Q: What does DFT (r2SCAN) give for NaLiGd2O4 in P21?
A: The shear modulus G is 47 GPa and the modulus of elasticity is 122 GPa.

Task: estimate the DFT (r2SCAN) result for SiO2 in R-3.
Answer: shear modulus G 13 GPa and modulus of elasticity 28 GPa
Experimentally, SiO2 (amorphous, fused quartz) has a shear modulus of 31.2 GPa (298 K). Experimentally, SiO2 (amorphous, fused silica) has a Young's modulus of 72 GPa (298 K).

Q: What does r²SCAN+rVV10 give for AgSbTe2 in Fd-3m?
A: The shear modulus G is 22 GPa and the modulus of elasticity is 59 GPa.

Task: estimate the DFT (r2SCAN) result for CoAsS in P213.
Answer: shear modulus G 120.3 GPa and modulus of elasticity 282 GPa

Task: estimate the r²SCAN+rVV10 result for Tl3PS4 in P-1.
Answer: shear modulus G 9 GPa and modulus of elasticity 25 GPa

Task: estimate the DFT-PBE result for Mo3Ir in Pm-3n.
Answer: shear modulus G 110 GPa and modulus of elasticity 292 GPa

Task: estimate the DFT-PBE result for ZrWFe in Cmcm.
Answer: shear modulus G 62 GPa and modulus of elasticity 167 GPa

Task: estimate the DFT (r2SCAN) result for AlGeSbO6 in P312.
Answer: shear modulus G 123 GPa and modulus of elasticity 309 GPa

Task: estimate the DFT (r2SCAN) result for Pd2Al2Si in P-3m1.
Answer: shear modulus G 64 GPa and modulus of elasticity 167 GPa

Q: What does DFT (r2SCAN) give for ZrTiAs in I4/mmm?
A: The shear modulus G is 77 GPa and the modulus of elasticity is 197 GPa.

Task: estimate the DFT (r2SCAN) result for LaYF6 in Pmn21.
Answer: shear modulus G 44 GPa and modulus of elasticity 116 GPa

Task: estimate the DFT-PBE result for rocksaline MgWN2.
Answer: shear modulus G 194.9 GPa and modulus of elasticity 467 GPa

Task: estimate the DFT (r2SCAN) result for Lu3InB in Pm-3m.
Answer: shear modulus G 51.7 GPa and modulus of elasticity 124 GPa

Q: What does DFT-PBE give for TmCo3B2 in P6/mmm?
A: The shear modulus G is 129.3 GPa and the modulus of elasticity is 323 GPa.

Q: What does DFT-PBE give for Er2Ir3PtSi4 in P-4m2?
A: The shear modulus G is 64.2 GPa and the modulus of elasticity is 172 GPa.

Task: estimate the DFT (r2SCAN) result for tri-alpha-PbO2-type ZnTa2O6.
Answer: shear modulus G 71 GPa and modulus of elasticity 189 GPa

Q: What does DFT (r2SCAN) give for TaNbCN in R3m (treated as non-magnetic)?
A: The shear modulus G is 174 GPa and the modulus of elasticity is 442 GPa.

Q: What does DFT (r2SCAN) give for ZrMoGe in I4/mmm?
A: The shear modulus G is 48 GPa and the modulus of elasticity is 131 GPa.

Q: What does DFT (r2SCAN) give for MgPdPtAg in F-43m?
A: The shear modulus G is 29 GPa and the modulus of elasticity is 82 GPa.

Q: What does r²SCAN+U give for MnVO2F4 in P1?
A: The shear modulus G is 39.6 GPa and the modulus of elasticity is 84.1 GPa.

Q: What does DFT (r2SCAN) give for HfCoGa in P-62m?
A: The shear modulus G is 78 GPa and the modulus of elasticity is 200 GPa.

Q: What does DFT (r2SCAN) give for BaSr2Ti2O7 in I4/mmm (treated as non-magnetic)?
A: The shear modulus G is 90 GPa and the modulus of elasticity is 225 GPa.

Task: estimate the DFT (r2SCAN) result for NiIrZnAl in R3m.
Answer: shear modulus G 58.1 GPa and modulus of elasticity 159 GPa

Task: estimate the r²SCAN+rVV10 result for Li2CaPb in Fm-3m.
Answer: shear modulus G 29 GPa and modulus of elasticity 68 GPa

Task: estimate the DFT (r2SCAN) result for TiFeH2 in Cmmm (treated as non-magnetic).
Answer: shear modulus G 79 GPa and modulus of elasticity 211 GPa

Q: What does DFT (r2SCAN) give for LiYTe2 in I41/amd?
A: The shear modulus G is 25 GPa and the modulus of elasticity is 62 GPa.

Task: estimate the DFT (r2SCAN) result for Mo4B2C3 in P63/mmc.
Answer: shear modulus G 251.2 GPa and modulus of elasticity 605 GPa

Task: estimate the DFT (r2SCAN) result for Mg3Ag8In5 in Pm-3m (no spin).
Answer: shear modulus G 22 GPa and modulus of elasticity 60 GPa

Q: What does DFT (r2SCAN) give for Yb3InF in Pm-3m?
A: The shear modulus G is 34 GPa and the modulus of elasticity is 82 GPa.

Q: What does DFT (r2SCAN) give for akimotoite (MgSiO3) in R-3?
A: The shear modulus G is 134.2 GPa and the modulus of elasticity is 333 GPa.
In the lab, it shows a shear modulus of 132 GPa (single crystal, Brillouin spectroscopy at room conditions). In the lab, MgSiO3 (phase not stated) shows a Young's modulus of 90 GPa (ceramic).

Task: estimate the DFT (r2SCAN) result for CuMgVO4 in Cmcm.
Answer: shear modulus G 53.8 GPa and modulus of elasticity 142 GPa

Task: estimate the DFT (r2SCAN) result for EuRhH3 in Pm-3m.
Answer: shear modulus G 46 GPa and modulus of elasticity 123 GPa